Calculated properties

| Formula | Space group | Method | Remark | Atomic volume [A^3/atom] | lab value |
|---|---|---|---|---|---|
| argentic oxide (AgO) | P42/mmc, tetragonal | MACE-MPA-0 (machine-learned potential) | - | 14.9 | AgO (C2/c): volume 13.33 Å³/atom (diffraction) |
| TiPdGe | P-62m, hexagonal | SevenNet-0 (machine-learned potential) | - | 16.0 | volume 15.52 Å³/atom (293 K, diffraction) |
| Fe3CoPdNi | Amm2, orthorhombic | SevenNet-l3i5 (machine-learned potential) | - | 12.3 | - |
| HfSi2N4 | P21/m, monoclinic | PBEsol | - | 12.3 | - |
| Pb2SSe | Cm, monoclinic | PET-OMAD-S (machine-learned potential) | - | 27.4 | - |
| W2Mo5 | C2/m, monoclinic | PBE | - | 15.9 | - |
| HfZrTi2O8 | Pmmm, orthorhombic | r²SCAN | - | 11.6 | - |
| ZrTiSi2O8 | P3, trigonal | RPBE | - | 20.3 | - |
| InAl2P3 | P3m1, trigonal | PBE | - | 22.6 | - |
| Pd2Au3Ag | C2/m, monoclinic | EAM (force field) | - | 16.1 | - |
| Hg4ZnSe5 | R3m, rhombohedral | PBEsol | - | 27.5 | - |
| HfTiN2 | P-3m1, trigonal | PBE | - | 11.1 | - |
| BiSbV2O8 | P422 | PBEsol | - | 12.1 | - |
| TiSi2O6 | C2, monoclinic | SevenNet-0 (machine-learned potential) | - | 15.9 | - |
| LaYV2O8 | I-4m2, tetragonal | LDA | - | 13.7 | - |
| W3MoN4 | Pmn21, orthorhombic | PET-OMat-S (machine-learned potential) | - | 10.3 | - |
| vanadium(IV) oxide(R) | - | SevenNet-l3i5 (machine-learned potential) | doubtful: it relaxed to a cell whose proportions differ from the given one's by over 8% | 10.3 | volume 9.77 Å³/atom (diffraction) |
| diantimony trisulfide (Sb2S3) | C2/m, monoclinic | PET-OMat-S+D3(BJ) (machine-learned potential) | - | 23.9 | Sb2S3 (Pnma): volume 24.22 Å³/atom (128 K, diffraction) |
| AgAl | P-6m2, hexagonal | EAM (force field) | doubtful: it relaxed to a cell whose proportions differ from the given one's by over 8% | 16.9 | AgAl (R-3m): volume 17.18 Å³/atom (diffraction) |
| Cu2Al3 | P-3m1, trigonal | EAM (force field) | - | 13.7 | - |
| TiHfS4 | F222, orthorhombic | PET-OMAD-S (machine-learned potential) | - | 20.7 | - |
| Ta2NbSb | Ama2, orthorhombic | r²SCAN | - | 18.4 | - |
| KRbMg4As2S2 | C222, orthorhombic | PBE | - | 30.5 | - |
| AlCu | P-6m2, hexagonal | r²SCAN | - | 13.3 | AlCu (C2/m): volume 14.03 Å³/atom (diffraction) |
| ScGe2SbS5 | P3m1, trigonal | rVV10 | - | 22.2 | - |
| gold sesquioxide (Au2O3) | Fdd2, orthorhombic | SevenNet-0 (machine-learned potential) | - | 14.2 | volume 12.95 Å³/atom (diffraction) |
| Mo4ReS10 | Cm | PBE+D3(BJ) | - | 17.0 | - |
| ferroelectric lithium metaniobate | R3c, rhombohedral | PET-OMAD-S (machine-learned potential) | - | 10.5 | volume 10.61 Å³/atom (293 K, diffraction) |
| Cs4Tl3InI8 | P-3m1, trigonal | PBE | - | 52.3 | - |
| silicon(IV) oxide (SiO2) | P21, monoclinic | non-SCC DFTB (tight binding) | - | 13.9 | SiO2 (P3221): volume 12.55 Å³/atom (diffraction) |
| Pb4Te3Se | Pm-3m | PBEsol | - | 32.2 | - |
| NaLi3Ga4S8 | P-4, tetragonal | PET-MAD-S 1.6 (machine-learned potential) | - | 20.9 | - |